Calculated properties

A Pd dopant on an Au site in CaMg2Au2 [P2/m, #10] (1 of 12 replaced) was studied in DFT (r2SCAN), where its a equals 4.208 Å, its unit-cell parameter b equals 6.258 Å, its length of lattice vector c equals 4.215 Å, its average distance from the dopant site to its 5 nearest neighbors equals 2.682 Å and its lattice volume change on a per-atom basis equals -0.404 %.
A Fe dopant on a Cr site (12-fold site) in Cr23C6 [Fm-3m, #225] (1 of 23 replaced) was studied in DFT (r2SCAN), where its a equals 10.47 Å, its average distance from the dopant site to its 12 nearest neighbors equals 2.471 Å and its lattice volume change on a per-atom basis equals -0.380 %.
Within DFT-PBEsol, Br substituting for O (4-fold site) in T′-La2CuO4 [I4/mmm] (5% Br) is found to have an a of 4.024 Å, a length of lattice vector c of 12.59 Å, an average distance from the dopant site to its 4 nearest neighbors of 2.740 Å and a lattice volume change on a per-atom basis of 3.942 %.
A Pb dopant on a Pd site in Ba6PdN [C2/m, #12] (16.7% Pb-doped) was studied in DFT (r2SCAN), where its a equals 7.803 Å, its unit-cell parameter b equals 13.53 Å, its length of lattice vector c equals 7.497 Å, its average distance from the dopant site to its 6 nearest neighbors equals 3.450 Å and its lattice volume change on a per-atom basis equals 0.669 %.
Pd7B3 [P63mc, #186] was studied in DFT (r2SCAN), where its a equals 7.639 Å and its length of lattice vector c equals 4.875 Å.
Within DFT (r2SCAN), a Cu dopant on a Cd site in CdZn3O4 [Pmn21, #31] (1 of 4 replaced) is found to have an a of 6.553 Å, a unit-cell parameter b of 5.750 Å, a length of lattice vector c of 5.318 Å, an average distance from the dopant site to its 4 nearest neighbors of 2.005 Å and a lattice volume change on a per-atom basis of -2.062 %.
Within DFT (r2SCAN), ZrAgAl [P31m, #157] is found to have an a of 6.795 Å and a length of lattice vector c of 4.210 Å.
Within DFT (r2SCAN), Y4As3Sb [Cmmm] is found to have an a of 8.388 Å, a unit-cell parameter b of 11.85 Å and a length of lattice vector c of 4.182 Å.
A Ti dopant on a Sc site (next to 6 S) in Sc4SeS3 [Pm-3m, #221] (1 of 16 replaced) was studied in DFT (r2SCAN), where its a equals 5.272 Å, its average distance from the dopant site to its 6 nearest neighbors equals 2.607 Å and its lattice volume change on a per-atom basis equals -0.738 %.
Within DFT (r2SCAN), an Au dopant on a Pt site (site 3 of 5) in Pt7Cu5 [C2, #5] (1 of 21 replaced) is found to have an a of 8.934 Å, a unit-cell parameter b of 8.137 Å, a length of lattice vector c of 4.670 Å, an average distance from the dopant site to its 12 nearest neighbors of 2.757 Å and a lattice volume change on a per-atom basis of 0.435 %.
Pt2B [P63/mmc] was studied in DFT (r2SCAN), where its a equals 2.933 Å and its length of lattice vector c equals 10.33 Å.
A Mn dopant on a Mo site in MoPt3 [P4/mmm, #123] (1 of 9 replaced) was studied in DFT (r2SCAN), where its a equals 2.751 Å, its length of lattice vector c equals 8.042 Å, its average distance from the dopant site to its 12 nearest neighbors equals 2.758 Å and its lattice volume change on a per-atom basis equals -0.055 %.
frankdicksonite (barium fluoride) was studied in DFT (r2SCAN), where its a equals 6.195 Å. Experiment gives BaF2 (Fm-3m) a = 6.196 Å (fluorite, 298 K).
Ni7Sn [Fm-3m, #225] was studied in DFT-PBEsol, where its a equals 7.157 Å.
NdCuAl3 [I4mm, #107] was studied in DFT-PBEsol, where its a equals 4.183 Å, its length of lattice vector c equals 10.60 Å, its mass per unit volume equals 5.170 g/cm³, its nearest-neighbor distance averaged over all atoms equals 2.545 Å and its closest atom–atom distance equals 2.367 Å.
Within DFT-PBEsol, a slab cut parallel to the (110) plane of Nb2RuTe4 (with a thickness of about 11 Å, orientation given in the ordered crystal's own axes) is found to have an a of 6.674 Å, a unit-cell parameter b of 7.245 Å, a nearest-neighbor distance averaged over all atoms of 2.638 Å and a z_max − z_min of the atomic positions of 9.512 Å.
Within DFT-PBEsol, Cl substituting for Br (site 1 of 2) in CsYIn2Br6 [R3] (1 in 18) is found to have an a of 8.003 Å, a length of lattice vector c of 21.00 Å, a mean shortest interatomic distance from the doping site of 2.582 Å and a lattice volume change on a per-atom basis of -0.629 %.
Within DFT (r2SCAN), Lu substituting for Y in Y2Si2O7 [P21/m] (1 in 8) is found to have an a of 5.035 Å, a unit-cell parameter b of 8.048 Å, a length of lattice vector c of 7.332 Å, an average distance from the dopant site to its 7 nearest neighbors of 2.315 Å and a lattice volume change on a per-atom basis of -0.590 %.
Within r2SCAN+rVV10, ZrPt2S2Te4 [P3m1, #156] is found to have an a of 3.846 Å and a length of lattice vector c of 17.07 Å.
Ti2Ni2Cu2InAl [P-4m2, #115] was studied in DFT (r2SCAN), where its a equals 4.237 Å and its length of lattice vector c equals 6.074 Å.
Ti6VRh5 [Cmmm] was studied in DFT (r2SCAN), where its a equals 4.322 Å, its unit-cell parameter b equals 12.95 Å, its length of lattice vector c equals 6.271 Å, its mass per unit volume equals 8.070 g/cm³, its nearest-neighbor distance averaged over all atoms equals 2.646 Å and its closest atom–atom distance equals 2.624 Å.
Na2BiSbTe4 [P2/m] was studied in DFT (r2SCAN), where its a equals 7.696 Å, its unit-cell parameter b equals 4.447 Å and its length of lattice vector c equals 8.001 Å.
A Rh dopant on a Co site in LaCo2 [Fd-3m, #227] (6.25% Rh-doped) was studied in DFT-PBEsol, where its a equals 7.179 Å, its average distance from the dopant site to its 6 nearest neighbors equals 2.618 Å and its lattice volume change on a per-atom basis equals 1.610 %.
Within DFT (r2SCAN), a Ti dopant on a Hg site in Cu2HgSiSe4 [Pmn21, #31] (1 of 4 replaced) is found to have an a of 8.038 Å, a unit-cell parameter b of 6.796 Å, a length of lattice vector c of 6.567 Å, an average distance from the dopant site to its 4 nearest neighbors of 2.606 Å and a lattice volume change on a per-atom basis of -0.479 %.
Within DFT (r2SCAN), Bi substituting for Se (site 2 of 3) in SnPSe3 [P21/c] (1 in 24) is found to have an a of 7.146 Å, a unit-cell parameter b of 7.839 Å, a length of lattice vector c of 12.16 Å, a mean shortest interatomic distance from the doping site of 2.681 Å and a lattice volume change on a per-atom basis of 0.185 %.
anti-ThCr2Si2-type Gd2BiO2 was studied in DFT-PBEsol, where its a equals 3.870 Å and its length of lattice vector c equals 13.50 Å. As measured, it has a = 3.918 Å (powder).
Within DFT (r2SCAN), a La dopant on a Ba site (12-fold site) in Ba3Mg2Cu2Sb4 [P-3m1, #164] (1 of 12 replaced) is found to have an a of 4.671 Å, a length of lattice vector c of 17.61 Å, an average distance from the dopant site to its 12 nearest neighbors of 3.480 Å and a lattice volume change on a per-atom basis of -1.259 %.
An Al dopant on a Sn site in SnSbAs2 [R3m, #160] (1 of 7 replaced) was studied in r2SCAN+rVV10, where its a equals 3.948 Å, its length of lattice vector c equals 23.25 Å, its average distance from the dopant site to its 3 nearest neighbors equals 2.426 Å and its lattice volume change on a per-atom basis equals 1.728 %.
A Sn dopant on a Ge site in ZnCr2GeO6 [R3, #146] (1 of 4 replaced) was studied in DFT (r2SCAN), where its a equals 5.036 Å, its length of lattice vector c equals 13.60 Å, its average distance from the dopant site to its 6 nearest neighbors equals 2.060 Å and its lattice volume change on a per-atom basis equals 1.870 %.
Within DFT (r2SCAN), Ti4VGe3 [I4/mcm, #140] is found to have an a of 9.908 Å, a length of lattice vector c of 5.004 Å, a mass per unit volume of 6.223 g/cm³, a nearest-neighbor distance averaged over all atoms of 2.580 Å and a closest atom–atom distance of 2.502 Å.
Within DFT (r2SCAN), Mg3RhZn8 [R3m, #160] is found to have an a of 5.035 Å and a length of lattice vector c of 24.65 Å.
An In dopant on a Sb site (site 2 of 3) in La2MnPd3Sb4 [C222, #21] (1 of 12 replaced) was studied in DFT-PBEsol (remark: not the ground state), where its a equals 6.371 Å, its unit-cell parameter b equals 6.377 Å, its length of lattice vector c equals 10.93 Å, its average distance from the dopant site to its 4 nearest neighbors equals 2.696 Å and its lattice volume change on a per-atom basis equals -0.508 %.